First-principles data

* RbB₅C in P3₁, #144: r2SCAN+rVV10 theoretical minimum direct band gap 1.44 eV
* AgGaAl₂P₂S₂ in Pmc2₁, #26: HSE06 hybrid DFT theoretical minimum direct band gap 2.73 eV
* BaGe(BO3)2 in R-3c: HSE06 hybrid DFT theoretical minimum direct band gap 6.42 eV
* BiTh2TaO8 in I-42m: HSE06 hybrid DFT theoretical minimum direct band gap 4.84 eV
* SrTa₂O₄ in Pmmn, #59: HSE06 hybrid DFT theoretical minimum direct band gap 2.16 eV, bandgap calculated with spin–orbit coupling (SOC) 1.78 eV
* antimony trioxide in P2₁/m, #11: r2SCAN meta-GGA theoretical minimum direct band gap 3.33 eV; vs expt.: Sb2O3 (orthorhombic, Pccn): optical gap 3.3 eV
* Pt2Br3F5 in P2/c: HSE06 hybrid DFT theoretical minimum direct band gap 2.35 eV, bandgap calculated with spin–orbit coupling (SOC) 2.32 eV
* Ag₃₂N₁₅S₈O₁₆F in P1, #1: r2SCANh theoretical minimum direct band gap 1.81 eV, bandgap calculated with spin–orbit coupling (SOC) 1.78 eV, density ρ 6.30 g/cc, ΔE vs. competing phases 417 meV atom⁻¹
* NaSrSb in P6̄2m, #189: HSE06 hybrid DFT theoretical minimum direct band gap 1.58 eV
* silicon ditelluride in I4₁/a, #88: HSE06 hybrid DFT theoretical minimum direct band gap 1.89 eV
* LaLuSe₃ in Cmcm, #63: HSE06 hybrid DFT theoretical minimum direct band gap 1.66 eV, bandgap calculated with spin–orbit coupling (SOC) 1.05 eV
* In2P2Se3S5 in P2: HSE06+D3 theoretical minimum direct band gap 3.00 eV, bandgap calculated with spin–orbit coupling (SOC) 2.74 eV, density ρ 3.91 g/cc, ΔE vs. competing phases 26 meV atom⁻¹
* CaMnAlO₄ in Pnma, #62: HSE06 hybrid DFT theoretical minimum direct band gap 2.57 eV
* Ca₂La₂Mn₂O₉ in P321, #150: HSE06 hybrid DFT theoretical minimum direct band gap 4.11 eV, density ρ 5.29 g/cc, ΔE vs. competing phases 33 meV atom⁻¹
* sodium orthoniobate in C2/m, #12: HSE06 hybrid DFT theoretical minimum direct band gap 5.65 eV, bandgap calculated with spin–orbit coupling (SOC) 5.61 eV
* SrGaPO in R3m, #160: HSE06 hybrid DFT theoretical minimum direct band gap 2.74 eV, bandgap calculated with spin–orbit coupling (SOC) 2.59 eV
* MgAlSbSe in Pca21: HSE06 hybrid DFT theoretical minimum direct band gap 2.56 eV, bandgap calculated with spin–orbit coupling (SOC) 2.32 eV
* Sr₃CoN₃ in P6₃/m, #176: HSE06 hybrid DFT theoretical minimum direct band gap 1.14 eV
* TlCu₂TaS₄ in Ama2, #40: HSE06 hybrid DFT theoretical minimum direct band gap 2.78 eV
* tin(II) phosphite in Cc, #9: HSE06 hybrid DFT theoretical minimum direct band gap 4.64 eV
* Al4Sb2Te3 in Imm2: HSE06 hybrid DFT theoretical minimum direct band gap 1.62 eV, bandgap calculated with spin–orbit coupling (SOC) 1.49 eV
* tin diselenide in P4₂/nmc, #137: HSE06 hybrid DFT theoretical minimum direct band gap 1.14 eV, bandgap calculated with spin–orbit coupling (SOC) 1.03 eV; vs expt.: SnSe2 (CdI2 type, P-3m1): smallest direct gap 1.97 eV (single crystal, 77 K, allowed direct transitions, optical absorption edge); SnSe2 (P-3m1): band gap 1.23 eV (piezoreflectance and absorption)
* CaTh(BO₃)₂ in R3̄, #148: HSE06 hybrid DFT theoretical minimum direct band gap 6.81 eV, bandgap calculated with spin–orbit coupling (SOC) 6.76 eV
* cubic CdO2 in Pa-3: HSEsol theoretical minimum direct band gap 3.08 eV, bandgap calculated with spin–orbit coupling (SOC) 3.04 eV, density ρ 6.60 g/cc, ΔE vs. competing phases 163 meV atom⁻¹